Q: What does PET-OMAD-S (machine-learned potential) give for an isolated sheet of GeSnS4 (keeping the GeSnSe4 lattice) (remark: without LO-TO splitting)?
A: The top zone-centre optical mode is 345 1/cm.

Task: estimate the SevenNet-l3i5 (machine-learned potential) result for CuFeP (space group P-62m) (remark: without LO-TO splitting).
Answer: top zone-centre optical mode 448 1/cm

Task: estimate the LDA result for an isolated sheet of ReMoTe4.
Answer: computed E_g 0.0 eV

Q: What does PBE give for HfMo2CN2 (space group P-3m1, trigonal) (keeping the HfNb2CN2 lattice)?
A: The average DOS within approximately ±0.2 eV of the Fermi level is 0.551 states/eV per atom.

Q: What does HSEsol give for an isolated sheet of CuF2 (cupric fluoride) (isotropic in-plane strain of -1.2%)?
A: The largest local spin magnetic moment μ_spin is 0.805 μ_B.

Q: What does PBE give for LuTaO4 (lutetium tantalate) (space group Cmmm, orthorhombic) (remark: doubtful)?
A: The electron effective mass is 0.96 m_e.

In experiments on Ta (Im-3m), the band gap is 0 eV (a metal, no gap).
Task: estimate the revPBE result for hcp tantalum metal.
Answer: computed E_g 0.0 eV

Task: estimate the PET-OMat-S (machine-learned potential) result for CuNiSe2 (space group P3m1).
Answer: formation energy per atom -0.2 eV per atom

Task: estimate the PBEsol result for CsY2CAs (space group P4mm, tetragonal) (remark: doubtful).
Answer: harmonic mean of the directional hole effective masses 0.592 m_e

Q: What does PBE give for InGaAlN3 (space group P3m1)?
A: The C33 is 343.2 GPa, the C44 is 66.98 GPa, the Poisson's ratio (Voigt–Reuss–Hill average) is 0.278, the Vickers hardness (empirical model) is 12.28 GPa, the polycrystalline longitudinal sound velocity is 6.930 km s⁻¹ and the polycrystalline shear wave velocity is 3.846 km s⁻¹.

Q: What does PBE give for LaBiAl2O6 (space group P4/mmm, tetragonal)?
A: The formation energy per atom is -2.7 eV per atom.

Task: estimate the PBEsol result for CoNi2Cu (space group P2/m, monoclinic) (under biaxial strain of -1.2% in the (010) plane) (remark: doubtful).
Answer: average in-plane stress (σ_xx + σ_yy)/2 (tensile > 0) -5.340 GPa